Calculated properties

Compound & Symmetry & System & Theory & Remark & Result & observed \\
\hline
ZrPd2O6 & P-31m & -0.5% strain applied along the [1-100] axis & HSE06 & - & calculated smallest direct gap 2.763 eV & - \\
In3P2 & P-3m1 & - & PBEsol & without LO-TO splitting & highest zone-center phonon frequency 215 cm⁻¹ & - \\
GaAlNSb & Cc & - & LDA & - & calculated smallest direct gap 0.891 eV & - \\
Sn2GeSi9 & P3m1 & +1.2% strain applied along the [0001] axis & r2SCAN-L & - & calculated band gap 0.00 eV & - \\
Cu2Ag3 & C2/m & - & r2SCAN+D3(BJ)+SOC & - & density of states within about 0.2 eV of the Fermi level 0.266 states/eV per atom & - \\
CsSnTeS2 & P1 & - & PBEsol & doubtful & static dielectric constant 10.8 & - \\
HfTiSn2C4 & P3m1 & -3% biaxial strain in the (11-20) plane, other dimensions held & LDA & - & calculated smallest direct gap 1.125 eV & - \\
AlIr2Sn2 & P-3m1 & - & PBEsol & - & volume 18.0 Å³ per atom & - \\
KRbSe & F-43m & - & HSE06 & - & calculated smallest direct gap 3.034 eV & - \\
SrCaTe2 & R-3m & - & MACE-MPA-0 (machine-learned potential) & - & formation energy -1.72 eV per atom & - \\
NbCu2 & I4/mmm & lattice fixed to that of NbPt2 & r2SCAN & - & density of states within about 0.2 eV of the Fermi level 0.994 states/eV per atom; mean Fermi velocity 2.896 10⁵ m/s & - \\
Sc6SiGeC2 & Fm-3m & - & HSE03 & - & density of states within about 0.2 eV of the Fermi level 0.411 states/eV per atom & - \\
HgGa4Sb4Te & R3m & +2% strain applied along the [11-20] axis & PET-OMat-S (machine-learned potential) & without LO-TO splitting & highest zone-center phonon frequency 207 cm⁻¹ & - \\
ferroelectric lithium tantalate & R3c & under biaxial strain of +1.6% in the (10-10) plane & PBEsol & - & volume 10.7 Å³ per atom & unstrained LiTaO3 (R3c): volume = 10.56 Å³/atom (diffraction) \\
RbScGeCl6 & P312 & - & vdW-DF-cx & - & volume 30.2 Å³ per atom & - \\
BaLu2As2 & I4/mmm & - & OFR2 & - & formation energy -1.04 eV per atom & - \\